First-principles data

r2SCAN gives TaNb2O6 [#14] a bulk modulus B of 237 GPa. r2SCAN predicts that Sr2ScV2O9 [P21/m] has a bulk modulus B of 68 GPa. r2SCAN+rVV10 predicts that MgRhSb [#62] has a bulk modulus B of 106 GPa. r2SCAN+rVV10 predicts that ZnGaAlTeSe3 [P1] has a bulk modulus B of 45 GPa. r2SCAN+rVV10 predicts that Y3AgSiSe7 [#173] has a bulk modulus B of 64 GPa. r2SCAN gives Cu3Sn [#194] a bulk modulus B of 124 GPa. In experiments on Cu3Sn (Pmmn), the bulk modulus is 113.8 GPa (ultrasonic pulse-echo). r2SCAN+rVV10 predicts that Bi2O2Se [I4/mmm] has a bulk modulus B of 91 GPa. r2SCAN predicts that In8W7Se15S7 [#143] has a bulk modulus B of 25 GPa. r2SCAN gives La2HfO5 [Pnma] a bulk modulus B of 147 GPa. r2SCAN gives NiPt [#141] a bulk modulus B of 233 GPa. r2SCAN+rVV10 gives MgAl4As4Te [#36] a bulk modulus B of 67 GPa. r2SCAN predicts that Ag3Sn5P6 [I-42m] has a bulk modulus B of 56 GPa. r2SCAN gives BaTb2O4 [#11] a bulk modulus B of 122 GPa. r2SCAN gives alpha-lead tellurite a bulk modulus B of 22 GPa. r2SCAN gives Ca2PtGa3 [#8] a bulk modulus B of 67 GPa. r2SCAN+rVV10 gives Ba2ZnH6 [#164] a bulk modulus B of 46 GPa.